Within r2SCAN+rVV10, AuSrN (space group C2/m) is found to have a maximum local magnetic moment of 0.08 μB, a magnetisation μ_0M of 0.05 T, an unsigned degree of spin polarisation at E_F of 39 % and an energy by which FM order is favored over the best competing order of 7 meV per magnetic atom.

RuLiGe (space group R-3m) was studied in DFT (r2SCAN) (remark: the magnetic order is undecided), where its maximum local magnetic moment equals 0.20 μB, its magnetisation μ_0M equals 0.00 T, its unsigned degree of spin polarisation at E_F equals 0.0 % and its energy by which FM order is favored over the best competing order equals -1.7 meV per magnetic atom.

BeNiLa4 (space group Amm2) was studied in DFT (r2SCAN), where its maximum local magnetic moment equals 0.15 μB, its magnetisation μ_0M equals 0.05 T, its unsigned degree of spin polarisation at E_F equals 13 % and its energy by which FM order is favored over the best competing order equals 49.6 meV per magnetic atom.

NbAsSe2 (space group R-3m) was studied in DFT (r2SCAN) (remark: the magnetic order is undecided), where its maximum local magnetic moment equals 0.55 μB, its magnetisation μ_0M equals 0.10 T, its unsigned degree of spin polarisation at E_F equals 67 % and its energy by which FM order is favored over the best competing order equals 0.0 meV per magnetic atom.

Within DFT (r2SCAN), G-phase Al12Mn is found to have a maximum local magnetic moment of 2.09 μB, a magnetisation μ_0M of 0.00 T, an unsigned degree of spin polarisation at E_F of 0.0 % and an energy by which FM order is favored over the best competing order of -97 meV per magnetic atom.

CuRh3Ba2 (space group R-3m) was studied in DFT (r2SCAN) (remark: the magnetic order is undecided), where its maximum local magnetic moment equals 0.45 μB, its magnetisation μ_0M equals 0.00 T, its unsigned degree of spin polarisation at E_F equals 0.0 % and its energy by which FM order is favored over the best competing order equals -1.9 meV per magnetic atom.

Sr2HI2 (space group R3m) was studied in rev-vdW-DF2, where its maximum local magnetic moment equals 0.06 μB.

Within DFT (r2SCAN), RhMnAs (space group P-62m) is found to have a maximum local magnetic moment of 3.94 μB, a magnetisation μ_0M of 0.00 T, an unsigned degree of spin polarisation at E_F of 0.0 % and an energy by which FM order is favored over the best competing order of -15 meV per magnetic atom. In experiments on RhMnAs (P-62m), the ordered moment is 3.55 μB (hexagonal Fe2P-type, for Mn, 6 K, neutron diffraction).

Within DFT (r2SCAN), VBaN2 (space group P4/nmm) is found to have a maximum local magnetic moment of 0.65 μB, a magnetisation μ_0M of 0.00 T and an energy by which FM order is favored over the best competing order of -16 meV per magnetic atom.

Within DFT (r2SCAN), Ni4NdSr3 (space group R-3m) (remark: 4f moments left out; the magnetic order is undecided) is found to have a maximum local magnetic moment of 0.36 μB, a magnetisation μ_0M of 0.00 T, an unsigned degree of spin polarisation at E_F of 0.0 % and an energy by which FM order is favored over the best competing order of -4 meV per magnetic atom.

Within r2SCAN+rVV10, NaTh4Ni4 (space group Pmmn) is found to have a maximum local magnetic moment of 0.09 μB, a magnetisation μ_0M of 0.04 T, an unsigned degree of spin polarisation at E_F of 0.0 % and an energy by which FM order is favored over the best competing order of 0.0 meV per magnetic atom.

Within DFT (r2SCAN), OsWSiB (space group Cmcm) is found to have a maximum local magnetic moment of 0.31 μB, a magnetisation μ_0M of 0.00 T, an unsigned degree of spin polarisation at E_F of 0.0 % and an energy by which FM order is favored over the best competing order of -5 meV per magnetic atom.